First-principles data

ScMn2SbO6 in Fm-3m was studied in DFT-r2SCAN (remark: not the ground state; doubtful: it includes the strain energy of another functional's geometry), where its heat of formation equals -1.89 eV/atom.
Within PBE+D4, In3GaSe3S in P3m1 (biaxially strained by -1.5% in the (0001) plane) is found to have a computed energy gap of 0.75 eV.
Within DFT (LDA), wurtzite InAs in P63mc is found to have a heat of formation of -0.20 eV/atom. Experimentally, InAs (F-43m) has a formation enthalpy of -58.601 kJ/mol (298 K).
Within GFN1-xTB (tight binding), a 2D sheet of NbMo2S3Se3 (+1% in-plane biaxial strain) is found to have an electronic density of states near the Fermi level (within about 0.2 eV) of 0.726 states/eV per atom, a strain energy of 1.613 meV per atom and an avg. in-plane σ2D (tension > 0) of 0.845 N/m.
Within DFT-PBEsol, MnFePd6 in P4/mmm (+0.75% biaxial strain in the (001) plane) is found to have an electronic density of states near the Fermi level (within about 0.2 eV) of 0.716 states/eV per atom, a degree of spin polarisation around EF of -15.69 %, a largest local magnetic moment (spin contribution) of 3.808 μB, a strain energy of 0.997 meV per atom and a half-trace of the in-plane stress tensor (compression negative) of 1.523 GPa.
Within r2SCAN+D3(BJ), TiPt3SSe7 in Pm (external pressure of 1 GPa) is found to have an atomic volume of 20.7 Å³/atom.
Within PET-OMat-S (machine-learned potential), L12 Pt3Fe in Pm-3m (remark: without LO-TO splitting) is found to have a highest optical phonon frequency at Γ of 180 cm-1.
Bi3AsO7 in P-1 (biaxially strained by -1% in the (001) plane) was studied in DFT-PBE, where its hole effective mass (harmonic mean over directions) equals 1.999 m₀, its strain energy equals 1.556 meV per atom and its half-trace of the in-plane stress tensor (compression negative) equals -1.426 GPa.
Within DFT-PBE, SnGeSi2O8 in C2 (biaxially strained by -2% in the (010) plane) is found to have a strain energy of 2.146 meV per atom and a half-trace of the in-plane stress tensor (compression negative) of -0.787 GPa.
Within PBE0@PBE, moschelite (HgI) (external pressure of 3 GPa) is found to have a computed minimum direct band gap of 2.904 eV.
CaRuO3 in I4/mcm was studied in DFT-PBE, where its electronic density of states near the Fermi level (within about 0.2 eV) equals 0.520 states/eV per atom and its degree of spin polarisation around EF equals -42.59 %.
wurtzite InN (biaxially strained by +1% in the (10-10) plane) was studied in SevenNet-l3i5+D3(BJ) (machine-learned potential), where its atomic volume equals 16.0 Å³/atom. Measurements on unstrained InN (P63mc) find a volume of 15.39 Å³/atom (diffraction).
Within DFT-PBE, Zn2SSe in P63mc (ε_biax = +3% in the (0001) plane, all other strains zero) (remark: without LO-TO splitting) is found to have a highest optical phonon frequency at Γ of 302 cm-1.
Within GFN1-xTB (tight binding), 2H graphite (C) is found to have an atomic volume of 8.5 Å³/atom. Experimentally, it has a volume of 8.82 Å³/atom (diffraction).
Within DFT-PBE, Ba2AlTaO6 in P4/mmm is found to have a C33 of 211.6 GPa, a C44 of 118.2 GPa, a νH of 0.226, a polycrystalline longitudinal elastic wave velocity vl of 6.362 km/s, an aggregate shear-wave velocity VS of 3.786 km/s and a Debye temperature ΘD from the average sound velocity of 528.7 K.
HfTiS4 in P-3m1 (+2.4% strain applied along the [0001] axis) was studied in DFT (LDA), where its computed minimum direct band gap equals 0.403 eV.
Sn4SSe2Te in Pm was studied in MS2, where its hole effective mass (harmonic mean over directions) equals 0.754 m₀.
Within WC, GaP in R-3m is found to have a computed minimum direct band gap of 1.136 eV. In experiments on GaP (F-43m), the smallest direct gap is 2.78 eV (E0 end point of the alloy series).
A 2D sheet of TaS2 was studied in DFT-PBEsol, where its E_vac − EF equals 6.09 eV.
Within PBE+rVV10L, Re2SSe3 in P3m1 (lattice parameters set to W2SSe3 values) is found to have an electronic density of states near the Fermi level (within about 0.2 eV) of 0.837 states/eV per atom.
MgZnO2 in P3m1 was studied in DFT-r2SCAN, where its incompressibility equals 137 GPa.
ZnSe in P63mc (lattice parameters set to ZnS values) was studied in MACE-MPA-0 (machine-learned potential), where its incompressibility equals 111 GPa. As measured, unstrained ZnSe (F-43m) has a bulk modulus of 64 GPa.
monoclinic Ag3VO4 was studied in DFT-PBEsol, where its average electron effective mass equals 1.27 m₀.
Within r2SCAN+rVV10, Nb2CN in Imm2 is found to have an electronic density of states near the Fermi level (within about 0.2 eV) of 0.508 states/eV per atom and a ⟨vF⟩ of 3.477 10⁵ m/s.